[r²SCAN+rVV10] Cd2Si2BiP3 (001) (No. 5): surface energy = 0.7 J/m2
[r²SCAN] ScIrAl (201) (No. 62): surface energy = 1.8 J/m2
[r²SCAN] PrPt4In (F-43m), (100) surface: work function = 3.3 eV
[r²SCAN] witherite (BaCO3) (Pnma): volume = 15 Å³/atom [observed: volume = 15.19 Å³/atom (diffraction)]
[PBE0] Ca3La2Ag3IrF18 (No. 6): theoretical band gap = 4.7 eV
[r²SCAN+rVV10] Ni2Ir (Immm), (010) surface: surface energy = 2.6 J/m2
[DD-RSH-CAM with spin-orbit coupling] kesterite-type Cu2ZnSiTe4: theoretical excess of the least direct gap over the band gap by DD-RSH-CAM = 0.24 eV
[HSE06] Ba2SiTe4 (No. 11): complexity factor of the holes in HSE06 = 1.5, hole mass in HSE06, in the lightest direction = 0.20 mₑ, hole mass in HSE06, in the heaviest direction = 1.74 mₑ, least vertical distance from the holes' band to the next, near its edge, in HSE06 = 0.34 eV, assured complexity factor of the holes in HSE06 = 1.5, assured density-of-states mass of the holes in HSE06 = 0.60 mₑ
[the study of adsorption in HSE06+D4 (starting from r²SCAN's structures)] Cu4Ag3 (I4/mmm), (001) surface (remark: on one of two sides that nearly tie): adsorption energy of COOH less that of HCOO by HSE06+D4 = 0.97 eV, adsorption energy of HCOO by HSE06+D4 = -1.05 eV
[r²SCAN+U] perovskite YTiO3: formation energy = -3.6 eV/atom
[r²SCAN] NdCoSi2 (061) (No. 63), non-spin-polarized: surface energy = 1.6 J/m2
[r²SCAN+rVV10] HgPb4 (No. 166): elongation of the equilibrium shape = 1, flatness of the equilibrium shape = 1.041, mean surface energy of the equilibrium shape = 0.46 J/m², formation energy of a 5 nm particle = 0.117 eV per atom, sphericity of the equilibrium shape = 0.94
[r²SCAN+rVV10] Cu2SiTe3 (No. 44), elements: metals: energy of the cheapest swap of two unlike atoms = 1.17 eV
[r²SCAN+rVV10] ordered Mg0.8Zn0.2O (No. 87): bulk modulus = 175 GPa
[r²SCAN] SrNi2As2 (I4/mmm): density = 6.50 g/cm³, energy above competing phases = -10 meV/atom, cohesive energy = 4.09 eV/atom, states at Fermi level = 0.63 per eV per atom
[r²SCAN] CaInCrS4 (No. 74): magnetic moment = 0.0 μB/atom
[r²SCAN+rVV10] MoTeSe (Pnma): shear modulus = 30 GPa, Young's modulus = 72 GPa
[r²SCAN] Ca3Pt4Cd8 (Fm-3m), neutral Ca vacancy, Ca-rich: formation energy = 2.0 eV
[r²SCAN+rVV10] Hf3Zn3N (Fd-3m), (110) surface: surface energy = 2.3 J/m2
[r²SCAN] Na2HoMoO4(PO4) (No. 73): volume = 14 Å³/atom
[the study of a defect (r²SCAN, against HSE06's band edges, with one trapped carrier's self-interaction removed)] SrCa2WN4 (No. 61), substitutional sodium on the calcium site: defect's formation energy in mid-gap, under the growth that favours it = 0.58 eV
[r²SCAN] Mn2Sn (C2/m): density = 7.17 g/cm³, energy above competing phases = 72 meV/atom, cohesive energy = 3.23 eV/atom, states at Fermi level = 0.51 per eV per atom
[r²SCAN] YAg4Al2 (No. 139), neutral missing aluminum atom, Al-rich chemical potentials: formation energy = 1.6 eV
[RPBE] BiPtSe (100) (No. 198): work function = 4.3 eV
[an optimally tuned hybrid (PBE-based, with a spin-orbit correction)] SrMg2V2O8 (No. 110): theoretical excess of the least direct gap over the band gap, by the optimally tuned hybrid = 0.07 eV
[r²SCAN] VFeCoSi (No. 216): density = 7.27 g/cm³, energy above competing phases = 33 meV/atom, cohesive energy = 5.10 eV/atom, states at Fermi level = 0.29 per eV per atom
[r²SCAN] Ca3SiO5 (10-10) (No. 186): ionization potential = 4.8 eV
[r²SCAN] Sc2Zr3N4 (No. 12): bulk modulus = 198 GPa
[r²SCAN] CdGeN2 (No. 33): density-of-states mass of the electrons = 0.16 mₑ, density-of-states mass of the holes = 4.74 mₑ, electrons' least distance to the next band, among the states near their edge = 2.95 eV, electron mass in the lightest direction = 0.16 mₑ, electron mass in the heaviest direction = 0.17 mₑ, distance from the electrons' edge to the other spin's = 0.00 eV
[r²SCAN+D4] Nb3Se2 (001) (No. 139): work function = 4.0 eV
[HSE06] Ba5Sb2O2 (No. 12): theoretical band gap = 0.4 eV
[r²SCAN] BaMg2Si2O7 (No. 15), neutral missing silicon atom, Si-rich chemical potentials: formation energy = 12.6 eV